First-principles data

HISS run on rhombohedral YRb2CsI6 in R3, neutral Cs_Rb (site 2 of 2), 30-atom host supercell finished: calculated widest gap near the Fermi level = 5.046 eV, calculated gap between filled and empty levels = 5.046 eV
PET-OMAD-S (machine-learned potential) run on PtTiSe4, Ta_Ti in a sheet, substitution level 1/6 finished: substitution energy = 0.90 eV
r2SCAN run on scheelite scandium vanadate, (001) slab, 5.3 Å thick layer finished: calculated band gap = 3.34 eV [measured: bulk ScVO4 (I41/amd): optical gap 3.49 eV (77 K, lowest band of the luminescence excitation spectrum)]
r2SCAN run on hexagonal LaSeF (lanthanum fluoride selenide) in P6_3/mmc, (11-20) slab, 4.2 Å thick layer finished: calculated smallest direct gap = 2.325 eV [measured: bulk LaSeF (P63/mmc): band gap 2.81 eV (powder, diffuse reflectance)]
r2SCAN run on monoclinic Zn6Hg4Cd2Te5Se7 in C2 finished: electron effective mass = 0.06 m_e
PBEsol run on monoclinic Hf2Ti5C2N5 in C2/m, neutral V_Ti (site 2 of 3), 42 atoms per supercell, pure elements as reference (remark: doubtful) finished: formation energy = 4.45 eV
r²SCAN+D3(BJ)-ATM run on Fr2HgF2Cl2 in I4/mmm, (100) surface, 9.9 Å film finished: electron affinity = 2.81 eV
r2SCAN run on rhombohedral AuNa2Rb3Sb2 in R-3m, (11-20) slab, 11.5 Å thick layer finished: surface energy = 0.34 J/m2
WC run on tetragonal Pd5Hf3 in P4/mmm, (110) slab, 4.8 Å thick layer finished: density of states within about 0.2 eV of the Fermi level = 0.831 states/eV per atom
AM05 run on monoclinic Sr6SeTe5 in C2/m, Bi_Te (site 1 of 3), substitution level 1/15 (remark: doubtful: it includes the strain energy of another functional's geometry) finished: substitution energy = 2.74 eV
r2SCAN run on tetragonal Al3NiRhRu in P4mm, Ge_Al (next to 6 Al, 4 Ni and 4 Ru), substitution level 1/12 finished: density of states within about 0.4 eV of the Fermi level = 0.283 states/eV per atom
LDA run on Zn2PN3 in Cmc21, Se substituting for P, 1 in 6 finished: net spin moment of the cell = 1 μB, largest spin moment on one atom = 0.434 μB
r²SCAN+rVV10 run on orthorhombic ReTa3Se8 in Imm2, neutral V_Se (site 3 of 4), 24-atom host supercell finished: mean outward shift of the defect site's first shell of neighbours = 0.225 Å, largest shift of a host atom = 0.428 Å
HSEsol run on rhombohedral InCuO3 in R3m, F_O (site 3 of 3), substitution level 1/21 finished: density of states within about 0.4 eV of the Fermi level = 0.141 states/eV per atom
N12 run on tetragonal Rh6ZrSc in P4/mmm, neutral V_Rh (site 2 of 2), 32-atom host supercell finished: density of states within about 0.4 eV of the Fermi level = 0.997 states/eV per atom
r2SCAN run on tetragonal PtIr9W2 in P4/mmm, neutral Ir_Pt, 48 atoms per supercell, pure elements as reference finished: formation energy = 0.28 eV
LDA run on tetragonal BiPd6Ta in P4/mmm, neutral V_Ta, 32-atom host supercell finished: density of states within about 0.4 eV of the Fermi level = 0.455 states/eV per atom
r2SCAN run on rhombohedral Pd6Ba2SiP in R-3m, neutral Ba_i, 30-atom host supercell finished: largest shift of a host atom = 1.017 Å
v2-sregTM run on trilayer nickelate La438 finished: density of states within about 0.4 eV of the Fermi level = 0.239 states/eV per atom
PBEsol run on monoclinic Au5Ba4Ge3 in Cm, neutral V_Ge (next to 3 Au), 36-atom host supercell finished: density of states within about 0.4 eV of the Fermi level = 0.424 states/eV per atom
PBEsol run on Ta5CN4 in P-6m2 finished: elastic constant C33 = 848.9 GPa, elastic constant C44 = 223.2 GPa, Poisson's ratio (Hill average) = 0.222
PBEsol run on tetragonal W3Nb in P4_2/mmc, neutral W_Nb, 32-atom host supercell finished: density of states within about 0.4 eV of the Fermi level = 0.627 states/eV per atom
r²SCANh run on monoclinic ZnBa2PAs in P2_1/m finished: calculated band gap = 1.12 eV
LDA run on CoCuK2H6, (11-20) film, roughly 11 angstroms thick, using the ordered phase's crystallographic axes, outermost hydrogen atoms replaced by fluorine finished: electron affinity = 3.72 eV